{"formula": "Ni2FeF7", "sg": "#15", "xc": "r2SCAN+U", "maximum atomic magnetic moment μ_max [μ_B]": 4.05, "magnetization [T]": 0.00, "lowest energy among non-FM spin configurations, referenced to FM [meV per magnetic atom]": -51}
{"formula": "V6NiSn", "sg": "#200", "xc": "DFT (r2SCAN)", "maximum atomic magnetic moment μ_max [μ_B]": 0.46, "magnetization [T]": 0.40, "absolute DOS spin polarization at E_F [%]": 21, "lowest energy among non-FM spin configurations, referenced to FM [meV per magnetic atom]": 8}
{"formula": "CuTi2SbO6", "sg": "#14", "xc": "r2SCAN+rVV10", "remark": "the magnetic order is undecided", "maximum atomic magnetic moment μ_max [μ_B]": 0.15, "magnetization [T]": 0.02, "absolute DOS spin polarization at E_F [%]": 71}
{"formula": "MoMn2C", "sg": "#63", "xc": "DFT (r2SCAN)", "maximum atomic magnetic moment μ_max [μ_B]": 2.41, "magnetization [T]": 0.00, "absolute DOS spin polarization at E_F [%]": 0.00, "lowest energy among non-FM spin configurations, referenced to FM [meV per magnetic atom]": -80}
{"formula": "pyroxmangite (MnSiO3)", "xc": "r2SCAN+U", "remark": "the magnetic order is undecided", "maximum atomic magnetic moment μ_max [μ_B]": 4.26, "magnetization [T]": 0.00, "lowest energy among non-FM spin configurations, referenced to FM [meV per magnetic atom]": -7}
{"formula": "MgMn2Te3", "sg": "P63/mcm", "xc": "r2SCAN+rVV10", "maximum atomic magnetic moment μ_max [μ_B]": 4.40, "magnetization [T]": 0.00, "lowest energy among non-FM spin configurations, referenced to FM [meV per magnetic atom]": -115}
{"formula": "Fe2Ti2O7", "sg": "#8", "xc": "hybrid DFT (HSE06)", "maximum atomic magnetic moment μ_max [μ_B]": 3.73, "magnetization [T]": 0.00, "lowest energy among non-FM spin configurations, referenced to FM [meV per magnetic atom]": -217}
{"formula": "CuNiCoSnS4", "sg": "#129", "xc": "r2SCAN+rVV10", "maximum atomic magnetic moment μ_max [μ_B]": 1.92, "magnetization [T]": 0.00, "absolute DOS spin polarization at E_F [%]": 0.00, "lowest energy among non-FM spin configurations, referenced to FM [meV per magnetic atom]": -34}
{"formula": "Co2Ga2Al", "sg": "#164", "xc": "DFT (r2SCAN)", "remark": "the magnetic order is undecided", "maximum atomic magnetic moment μ_max [μ_B]": 0.61, "magnetization [T]": 0.20, "absolute DOS spin polarization at E_F [%]": 44, "lowest energy among non-FM spin configurations, referenced to FM [meV per magnetic atom]": 0.0}
{"formula": "Ni2GaAlS5", "sg": "P63mc", "xc": "r2SCAN+rVV10", "maximum atomic magnetic moment μ_max [μ_B]": 1.33, "magnetization [T]": 0.00, "lowest energy among non-FM spin configurations, referenced to FM [meV per magnetic atom]": -157}
{"formula": "ZnFeO2", "sg": "#33", "xc": "r2SCANh", "remark": "the magnetic order is undecided", "maximum atomic magnetic moment μ_max [μ_B]": 3.24, "magnetization [T]": 0.00}
{"formula": "BaNi3Se4", "sg": "P21/c", "xc": "DFT (r2SCAN)", "remark": "the magnetic order is undecided", "maximum atomic magnetic moment μ_max [μ_B]": 0.80, "magnetization [T]": 0.03, "absolute DOS spin polarization at E_F [%]": 7}
{"formula": "SrCoSb2S5", "sg": "#11", "xc": "DFT (r2SCAN)", "maximum atomic magnetic moment μ_max [μ_B]": 2.30, "magnetization [T]": 0.00, "lowest energy among non-FM spin configurations, referenced to FM [meV per magnetic atom]": -52}
{"formula": "Mn3BC", "sg": "#63", "xc": "DFT (r2SCAN)", "maximum atomic magnetic moment μ_max [μ_B]": 2.56, "magnetization [T]": 1.79, "absolute DOS spin polarization at E_F [%]": 28, "lowest energy among non-FM spin configurations, referenced to FM [meV per magnetic atom]": 38}
{"formula": "NaLi6Ni2N3", "sg": "#164", "xc": "DFT (r2SCAN)", "maximum atomic magnetic moment μ_max [μ_B]": 0.68, "magnetization [T]": 0.00, "lowest energy among non-FM spin configurations, referenced to FM [meV per magnetic atom]": -29.7}
{"formula": "Mo3Mn2C", "sg": "#213", "xc": "DFT (r2SCAN)", "maximum atomic magnetic moment μ_max [μ_B]": 3.42, "magnetization [T]": 0.00, "absolute DOS spin polarization at E_F [%]": 0.00, "lowest energy among non-FM spin configurations, referenced to FM [meV per magnetic atom]": -144}
{"formula": "GeMoO4", "sg": "#9", "xc": "DFT (r2SCAN)", "maximum atomic magnetic moment μ_max [μ_B]": 0.27, "magnetization [T]": 0.00, "absolute DOS spin polarization at E_F [%]": 0.00}
{"formula": "Y2Mn2Cm2O5Te2F2", "sg": "#5", "xc": "DFT (r2SCAN)", "maximum atomic magnetic moment μ_max [μ_B]": 6.34, "magnetization [T]": 0.00, "lowest energy among non-FM spin configurations, referenced to FM [meV per magnetic atom]": -121.2}
{"formula": "CaTi2O4", "sg": "Pmmn", "xc": "r2SCAN+U", "maximum atomic magnetic moment μ_max [μ_B]": 0.65, "magnetization [T]": 0.00, "lowest energy among non-FM spin configurations, referenced to FM [meV per magnetic atom]": -37}
{"formula": "Mg2Cr2S5", "sg": "#187", "xc": "r2SCAN+rVV10", "maximum atomic magnetic moment μ_max [μ_B]": 2.79, "magnetization [T]": 0.00, "lowest energy among non-FM spin configurations, referenced to FM [meV per magnetic atom]": -1}
{"formula": "Fe6Sn", "sg": "#166", "xc": "DFT (r2SCAN)", "maximum atomic magnetic moment μ_max [μ_B]": 2.83, "magnetization [T]": 2.01, "absolute DOS spin polarization at E_F [%]": 26, "lowest energy among non-FM spin configurations, referenced to FM [meV per magnetic atom]": 48}
{"formula": "NiCo2SnO6", "sg": "#2", "xc": "r2SCAN+U+rVV10", "remark": "the magnetic order is undecided", "maximum atomic magnetic moment μ_max [μ_B]": 2.60, "magnetization [T]": 0.06, "absolute DOS spin polarization at E_F [%]": 100, "lowest energy among non-FM spin configurations, referenced to FM [meV per magnetic atom]": -29}
{"formula": "TiMn2N", "sg": "#139", "xc": "DFT (r2SCAN)", "maximum atomic magnetic moment μ_max [μ_B]": 3.83, "magnetization [T]": 0.00, "absolute DOS spin polarization at E_F [%]": 0.00, "lowest energy among non-FM spin configurations, referenced to FM [meV per magnetic atom]": -242}
{"formula": "Ba2Co6Pt3O14", "sg": "#166", "xc": "r2SCAN+U", "maximum atomic magnetic moment μ_max [μ_B]": 2.61, "magnetization [T]": 0.00, "lowest energy among non-FM spin configurations, referenced to FM [meV per magnetic atom]": -26.8}
{"formula": "Mg7Fe22O40", "sg": "#8", "xc": "r2SCAN+U", "maximum atomic magnetic moment μ_max [μ_B]": 4.01, "magnetization [T]": 1.24, "lowest energy among non-FM spin configurations, referenced to FM [meV per magnetic atom]": -90}
{"formula": "Nb4VN5", "sg": "P63/mmc", "xc": "DFT (r2SCAN)", "maximum atomic magnetic moment μ_max [μ_B]": 1.39, "magnetization [T]": 0.00, "absolute DOS spin polarization at E_F [%]": 0.00, "lowest energy among non-FM spin configurations, referenced to FM [meV per magnetic atom]": -157}
{"formula": "CrSe", "sg": "P42/mmc", "xc": "DFT (r2SCAN)", "maximum atomic magnetic moment μ_max [μ_B]": 3.54, "magnetization [T]": 0.98, "lowest energy among non-FM spin configurations, referenced to FM [meV per magnetic atom]": 5.5, "experimental value": "CrSe (P63/mmc): ordered moment 2.9 μB (powder, for Cr, in the basal plane, neutron diffraction)"}
{"formula": "Co5Pt", "sg": "#155", "xc": "DFT (r2SCAN)", "maximum atomic magnetic moment μ_max [μ_B]": 2.00, "magnetization [T]": 1.60, "absolute DOS spin polarization at E_F [%]": 63, "lowest energy among non-FM spin configurations, referenced to FM [meV per magnetic atom]": 155}
{"formula": "TiWF6", "sg": "#2", "xc": "r2SCAN+U", "remark": "the magnetic order is undecided", "maximum atomic magnetic moment μ_max [μ_B]": 1.51, "magnetization [T]": 0.00, "lowest energy among non-FM spin configurations, referenced to FM [meV per magnetic atom]": 0.0}
{"formula": "Fe3O4", "sg": "R-3m", "xc": "DFT (r2SCAN)", "maximum atomic magnetic moment μ_max [μ_B]": 3.61, "magnetization [T]": 0.64, "absolute DOS spin polarization at E_F [%]": 100, "lowest energy among non-FM spin configurations, referenced to FM [meV per magnetic atom]": -246.9, "experimental value": "Fe3O4 (Fd-3m): ordered moment 3.6 μB (single crystal, for Fe, 298 K, B (octahedral) site, possibly 1.2% Ti, room temperature uncertain), saturation magnetisation 0.603 T (bulk value)"}
{"formula": "La2Fe2GaGe2Si", "sg": "#1", "xc": "DFT (r2SCAN)", "maximum atomic magnetic moment μ_max [μ_B]": 2.76, "magnetization [T]": 0.39, "absolute DOS spin polarization at E_F [%]": 15, "lowest energy among non-FM spin configurations, referenced to FM [meV per magnetic atom]": 5}
{"formula": "Nb10V14GaSn7H2", "sg": "#65", "xc": "DFT (r2SCAN)", "maximum atomic magnetic moment μ_max [μ_B]": 1.68, "magnetization [T]": 0.00, "absolute DOS spin polarization at E_F [%]": 0.00}